{"formula": "ordered Ga0.5Al0.5N", "sg": "P3m1", "case": "under biaxial strain of +2% in the (0001) plane", "xc": "GW (G0W0@PBE)", "theoretical smallest direct gap [eV]": 4.022}
{"formula": "lead fluoride", "sg": "Fm-3m", "xc": "GW (G0W0@PBE)", "theoretical smallest direct gap [eV]": 6.554, "expt.": "band gap 5.0 eV (cubic)"}
{"formula": "MgO", "sg": "Fm-3m", "xc": "GW (G0W0@PBE)", "theoretical smallest direct gap [eV]": 7.213, "expt.": "band gap 7.83 eV"}
{"formula": "NaNO2", "sg": "Imm2", "case": "-0.5% biaxial strain in the (010) plane", "xc": "DFT (LDA)", "theoretical smallest direct gap [eV]": 2.360, "expt.": "unstrained NaNO2 (Imm2): optical gap 3.14 eV (293.15 K, optical absorption edge)"}
{"formula": "half-Heusler CoZrSb", "case": "using the ZrCoBi cell parameters", "xc": "DFT-PBEsol", "theoretical smallest direct gap [eV]": 1.695}
{"formula": "zinc-blende boron phosphide", "sg": "F-43m", "case": "-1.5% strain along [110], no Poisson relaxation", "xc": "DFT-HSE06", "theoretical smallest direct gap [eV]": 4.149, "expt.": "BP (F-43m): smallest direct gap 4.25 eV (film, photo- and electroreflectance)"}
{"formula": "zinc-blende cadmium telluride", "xc": "DFT-HSE06", "theoretical smallest direct gap [eV]": 1.603, "expt.": "band gap 1.45 eV (cubic)"}
{"formula": "Mg2Si", "sg": "Fm-3m", "case": "-0.75% biaxial strain in the (001) plane", "xc": "B3LYP", "theoretical smallest direct gap [eV]": 3.108, "expt.": "unstrained Mg2Si (Fm-3m): smallest direct gap 2.17 eV (roughly, at 77 K, by reflectivity)"}
{"formula": "ScCaGeH", "sg": "P3m1", "case": "using the CaGaGeH cell parameters", "xc": "DFT-PBEsol", "theoretical smallest direct gap [eV]": 1.228}
{"formula": "rhombohedral Al4C3", "sg": "R-3m", "xc": "DFT-PBE", "theoretical smallest direct gap [eV]": 1.981}
{"formula": "rock-salt barium sulfide", "case": "under biaxial strain of +0.5% in the (001) plane", "xc": "DFT-HSE06", "theoretical smallest direct gap [eV]": 3.235, "expt.": "unstrained BaS (NaCl structure, Fm-3m): smallest direct gap 3.94 eV (2 K, at X)"}
{"formula": "Al3BN2P2", "sg": "P-4m2", "case": "+0.8% uniaxial strain along [001]", "xc": "DFT-HSE06", "theoretical smallest direct gap [eV]": 1.219}
{"formula": "ordered In0.5Al0.5P", "sg": "P-4m2", "case": "+1.6% strain along [110], no Poisson relaxation", "xc": "DFT-PBEsol", "theoretical smallest direct gap [eV]": 1.539, "expt.": "In0.5Al0.5P (zincblende random alloy, F-43m): smallest direct gap 2.6 eV (film, low-temperature optical absorption)"}
{"formula": "Al2InPAs2", "sg": "I-4m2", "xc": "DFT-PBEsol", "theoretical smallest direct gap [eV]": 1.166}
{"formula": "GaBaGeH", "sg": "P3m1", "case": "using the SrGaGeH cell parameters", "xc": "revPBE", "theoretical smallest direct gap [eV]": 0.717}
{"formula": "α-cesium chloride", "xc": "DFT-PBEsol", "theoretical smallest direct gap [eV]": 5.217, "expt.": "band gap 8.3 eV"}
{"formula": "bromellite (beryllium oxide)", "case": "under biaxial strain of -1% in the (0001) plane", "xc": "GW (G0W0@PBEsol)", "theoretical smallest direct gap [eV]": 10.57, "expt.": "unstrained BeO (wurtzite, P63mc): band gap 10.6 eV"}
{"formula": "TiSi2C3", "sg": "P3m1", "case": "(0001) in-plane biaxial strain of +1.5%, no out-of-plane cell relaxation", "xc": "mBJ", "theoretical smallest direct gap [eV]": 1.725}
{"formula": "zinc-blende aluminum arsenide", "case": "at p = 8 GPa", "xc": "HSE06@PBE", "theoretical smallest direct gap [eV]": 3.630, "expt.": "AlAs (zinc blende, F-43m) at ambient pressure: smallest direct gap 3.03 eV (300 K)"}
{"formula": "rock-salt barium oxide", "sg": "Fm-3m", "xc": "DFT-PBEsol", "theoretical smallest direct gap [eV]": 1.832, "expt.": "smallest direct gap 3.98 eV (NaCl type, single crystal, 2 K, direct gap at X point)"}
{"formula": "B1 potassium chloride", "xc": "PBE0@PBE", "theoretical smallest direct gap [eV]": 7.322, "expt.": "band gap 8.5 eV"}
{"formula": "ordered AlP0.5As0.5", "sg": "P-4m2", "case": "under biaxial strain of +3% in the (001) plane", "xc": "GW (G0W0@PBEsol)", "theoretical smallest direct gap [eV]": 1.719}
{"formula": "alpha-aluminum fluoride", "sg": "R-3c", "case": "under biaxial strain of +3% in the (0001) plane", "xc": "GW (G0W0@PBE)", "theoretical smallest direct gap [eV]": 12.28, "expt.": "unstrained AlF3 (R-3c): band gap 11.0 eV (approximate value)"}
{"formula": "K4BeSb2", "sg": "R-3m", "xc": "SCAN", "theoretical smallest direct gap [eV]": 1.472}